{"formula": "D03 Mn3Si", "xc": "BEEF-vdW", "a [Å]": 5.662, "lab value": "a = 5.726 Å (DO3, powder, X-ray diffraction)"}
{"formula": "orthorhombic Re3B", "sg": "Cmcm", "xc": "DFT-PBE", "a [Å]": 2.905, "b lattice parameter [Å]": 9.397, "cell parameter along the c axis [Å]": 7.337, "lab value": "a = 2.89, b = 9.313, c = 7.258 Å (diffraction, on the paper's own axes)"}
{"formula": "orthorhombic CdGdCsSe3", "sg": "Cmcm", "xc": "PBE+D3", "a [Å]": 4.265, "b lattice parameter [Å]": 15.829, "cell parameter along the c axis [Å]": 11.097, "lab value": "a = 4.278, b = 15.832, c = 11.155 Å (153 K, diffraction, on the paper's own axes)"}
{"formula": "beta-HfB2O5", "xc": "PBE0", "a [Å]": 4.386, "b lattice parameter [Å]": 6.896, "cell parameter along the c axis [Å]": 8.960, "lattice angle β [°]": 90.65, "lab value": "a = 4.384, b = 6.905, c = 8.973 Å (X-ray diffraction, on the paper's own axes)"}
{"formula": "B1 LaTe", "xc": "r2SCAN+D4", "a [Å]": 6.473, "lab value": "a = 6.41 Å (rock-salt)"}
{"formula": "cubic Ga4Mn", "sg": "Im-3m", "xc": "LAK", "a [Å]": 5.716, "lab value": "a = 5.596 Å (cubic PtHg4 type, 300 K, powder X-ray diffraction)"}
{"formula": "L12 FeNi3", "sg": "Pm-3m", "xc": "r2SCAN+D4", "a [Å]": 3.504, "lab value": "a = 3.54 Å (L1_2)"}
{"formula": "A15 IrV3", "xc": "PBE+D3", "a [Å]": 4.727, "lab value": "a = 4.785 Å (Cr3Si type)"}
{"formula": "cubic La2O3", "sg": "Ia-3", "xc": "r2SCAN+D3", "a [Å]": 11.347, "lab value": "a = 11.38 Å (bixbyite type)"}
{"formula": "AlB2-type ZrB2", "xc": "DFT-PBEsol", "a [Å]": 3.155, "cell parameter along the c axis [Å]": 3.506, "lab value": "a = 3.17 Å (AlB2 type)"}
{"formula": "rhombohedral Na3Li(SO4)2·6H2O", "sg": "R3c", "xc": "HSEsol", "a [Å]": 8.345, "cell parameter along the c axis [Å]": 29.925, "lab value": "a = 8.44, c = 30.19 Å"}
{"formula": "rock-salt HoN", "xc": "r2SCAN+D3", "a [Å]": 4.835, "lab value": "a = 4.87 Å"}
{"formula": "orthorhombic PbCsI2Br", "sg": "Pnma", "xc": "vdW-DF2", "a [Å]": 9.355, "b lattice parameter [Å]": 11.996, "cell parameter along the c axis [Å]": 8.751}
{"formula": "BaIrO3", "sg": "Pm-3m", "xc": "rVV10", "a [Å]": 4.086, "lab value": "a = 4.101 Å (diffraction)"}
{"formula": "monoclinic AlI3", "sg": "P21/c", "xc": "revTPSS", "remark": "it relaxed far from the starting structure", "a [Å]": 10.945, "b lattice parameter [Å]": 7.638, "cell parameter along the c axis [Å]": 13.565, "lattice angle β [°]": 108.99}
{"formula": "perovskite OsNaO3", "xc": "DFT (LDA)", "a [Å]": 5.316, "b lattice parameter [Å]": 7.446, "cell parameter along the c axis [Å]": 5.238, "lab value": "a = 5.384, b = 7.58, c = 5.328 Å (synchrotron powder XRD, on the paper's own axes)"}
{"formula": "CaGeO3 perovskite", "sg": "Pnma", "xc": "HSE06+D3", "a [Å]": 5.239, "b lattice parameter [Å]": 7.383, "cell parameter along the c axis [Å]": 5.214, "lab value": "a = 5.269, b = 7.445, c = 5.261 Å (diffraction, on the paper's own axes)"}
{"formula": "Pd2In3", "sg": "P-3m1", "xc": "AM05", "a [Å]": 4.521, "cell parameter along the c axis [Å]": 5.527, "lab value": "a = 4.537, c = 5.508 Å"}
{"formula": "CdI2-type MgI2", "sg": "P-3m1", "xc": "vdW-DF3-opt2", "a [Å]": 4.152, "cell parameter along the c axis [Å]": 6.801, "lab value": "a = 4.14 Å (CdI2 type)"}
{"formula": "cubic NiTiSb", "sg": "F-43m", "xc": "r2SCAN+D4", "a [Å]": 5.894, "lab value": "a = 5.872 Å (diffraction)"}
{"formula": "Fe2P-type Pt2Ge", "xc": "revTPSS", "a [Å]": 6.756, "cell parameter along the c axis [Å]": 3.437, "lab value": "a = 6.67, c = 3.52 Å (C22)"}
{"formula": "Ba2V4Te3O18", "sg": "C2/c", "xc": "MS2", "a [Å]": 19.881, "b lattice parameter [Å]": 5.654, "cell parameter along the c axis [Å]": 14.841, "lattice angle β [°]": 99.26}
{"formula": "rock-salt GdAs", "xc": "PBE0", "a [Å]": 5.892, "lab value": "a = 5.854 Å"}
{"formula": "hexagonal ZnCaOS", "sg": "P63mc", "xc": "LAK", "a [Å]": 3.772, "cell parameter along the c axis [Å]": 11.500, "lab value": "a = 3.755 Å (hexagonal)"}
{"formula": "monoclinic Mo3Al2O12", "xc": "r2SCAN+D3", "remark": "D3 may have made this false", "a [Å]": 15.326, "b lattice parameter [Å]": 8.956, "cell parameter along the c axis [Å]": 15.276, "lattice angle β [°]": 109.38}
{"formula": "orthorhombic Os2Si3", "sg": "Pbcn", "xc": "hybrid DFT (HSE06)", "a [Å]": 11.116, "b lattice parameter [Å]": 8.931, "cell parameter along the c axis [Å]": 5.563, "lab value": "a = 11.094, b = 8.927, c = 5.551 Å (diffraction, on the paper's own axes)"}
{"formula": "monoclinic Ca4GdO10B3", "sg": "Cm", "xc": "revPBE", "a [Å]": 8.213, "b lattice parameter [Å]": 16.312, "cell parameter along the c axis [Å]": 3.614, "lattice angle β [°]": 101.37, "lab value": "a = 8.105, b = 16.032, c = 3.56 Å (295 K, powder XRD, on the paper's own axes)"}
{"formula": "rhombohedral Cr2Sr3O8", "sg": "R-3m", "xc": "DFT-PBEsol", "a [Å]": 5.513, "cell parameter along the c axis [Å]": 20.074, "lab value": "a = 5.572, c = 20.172 Å (trigonal R-3m, 300 K, powder XRD)"}
{"formula": "RbPb2Cl5", "sg": "P21/c", "xc": "revPBE+D3", "a [Å]": 9.048, "b lattice parameter [Å]": 7.988, "cell parameter along the c axis [Å]": 12.596, "lattice angle β [°]": 90.17}
{"formula": "monoclinic B2S3", "sg": "P21/c", "xc": "r2SCAN-L", "a [Å]": 4.097, "b lattice parameter [Å]": 10.801, "cell parameter along the c axis [Å]": 18.961, "lattice angle β [°]": 96.73}
{"formula": "wurtz-stannite GaCd2AgS4", "xc": "vdW-DF2", "a [Å]": 8.468, "b lattice parameter [Å]": 7.161, "cell parameter along the c axis [Å]": 6.876, "lab value": "a = 8.139, b = 6.939, c = 6.601 Å (on the paper's own axes)"}
{"formula": "cubic AlAs", "xc": "r2SCAN+D4", "a [Å]": 5.660, "lab value": "a = 5.661 Å (zincblende, 298 K)"}